TM run on NaFeO6Cl (P312) finished: net moment = 0.22 μB per atom
WC run on V₃CrRu₄ (Im-3m) finished: net moment = 0.43 μB per atom
PBEsol+SOC run on MgMnNi₄Au₂N₂ (I4/mmm) (remark: not the ground state) finished: net moment = 0.36 μB per atom
MVS run on D03 Fe₃Al finished: net moment = 1.85 μB per atom [observed: saturation moment per atom 1.3 μB]
DFT-LDA run on SrRuO₃ (I4/mcm) finished: net moment = 0.25 μB per atom [observed: SrRuO3 (orthorhombic distorted perovskite (GdFeO3 type), Pnma): saturation moment per atom 0.28 μB (high-field magnetization)]
HSE06+D3(BJ) run on DyGeTe₃ (P-31m) finished: net moment = 0.99 μB per atom
rVV10 run on WRe₂S₅Te (P3m1) (remark: doubtful) finished: net moment = 0.04 μB per atom
OFR2 run on LiFeSn₂O₆ (R3) (remark: not the ground state) finished: net moment = 0.50 μB per atom
DFT (PBEsol) run on Co6SiGe (Fm-3m) finished: net moment = 0.33 μB per atom
HSE06 hybrid DFT run on TbY₂AuZn₂ (P-3m1) finished: net moment = 1.07 μB per atom
r2SCAN+rVV10 run on MnTeF (P3m1), on the lattice of MnSeF finished: net moment = 1.47 μB per atom
LDA+U+SOC run on GdScO₂ (R-3m) finished: net moment = 1.74 μB per atom
HSE06 hybrid DFT run on Ni₃Co (Pm-3m), lattice parameters set to Ni₃Sn values (remark: doubtful: the run may have ended in a false, metastable or unconverged electronic or spin state) finished: net moment = 1.19 μB per atom [observed: unstrained Ni3Co (Fm-3m): saturation moment per atom 0.9 μB (extrapolated to 0 K and infinite field, magnetic induction)]
HSE06 hybrid DFT run on MnRh2Ga (Fm-3m), +1.5% uniaxial strain along [001] finished: net moment = 1.20 μB per atom
vdW-DF2 run on Sr₂Mn₂OTe₂F₂ (I4/mmm), lattice parameters set to Sr₂Mn₂OSe₂F₂ values finished: net moment = 0.00 μB per atom
DFT (PBEsol) run on CoZnSn₂O₆ (R3) finished: net moment = 0.30 μB per atom
LDA+U run on Cu₃UO₄ (I4/mmm) finished: net moment = 0.12 μB per atom
DFT-LDA run on NiAu (P4/nmm), external pressure of 2 GPa finished: net moment = 0.22 μB per atom
BLYP+U run on Sr2RuZnO6 (C2/m) finished: net moment = 0.20 μB per atom
DFT (PBEsol) run on Ti₂Co₃Al (Cmmm) finished: net moment = 0.30 μB per atom
HSE06 hybrid DFT run on FeNiP (P-62m), sheared by +3.6% between the [11-20] and [0001] axes finished: net moment = 0.99 μB per atom
r2SCAN meta-GGA run on Co₃Ge (Pm-3m) finished: net moment = 1.20 μB per atom
PBEsol+SOC run on ScNbFe₄ (F-43m) finished: net moment = 1.00 μB per atom [observed: Sc0.5Nb0.5Fe2 (alloy, P63/mmc): saturation moment per atom 0.1433 μB (4 K, magnetometry)]
r2SCAN+rVV10 run on NiWO₄ (P2/c), under biaxial strain of +0.75% in the (010) plane (remark: not the ground state) finished: net moment = 0.33 μB per atom
HSE06 hybrid DFT run on rhombohedral La₂MnNiO₆ finished: net moment = 0.50 μB per atom [observed: La2MnNiO6 (P21/c): net moment 0.495 μB/atom (roughly, at 5 K, from the saturation magnetisation, on a polycrystal)]
TPSS run on VNi2Si2 (I4/mmm) finished: net moment = 0.21 μB per atom
DFT (PBEsol) run on corundum V2O3 (R-3c), +2% biaxial strain in the (11-20) plane finished: net moment = 0.44 μB per atom
optB88-vdW run on CaRhMnSi₂ (I-4m2) finished: net moment = 0.44 μB per atom
DFT (PBEsol) run on NiIr₂ (P-3m1), lattice parameters set to RuIr₂ values finished: net moment = 0.15 μB per atom
r2SCAN meta-GGA run on ZnFeP₂O₇ (P1) finished: net moment = 0.36 μB per atom
PBEsol+SOC run on MnF₂Cl₂ (P2/c), external pressure of 4.5 GPa finished: net moment = 0.60 μB per atom
optB88-vdW run on CrIr₅ (Cmmm) finished: net moment = 0.16 μB per atom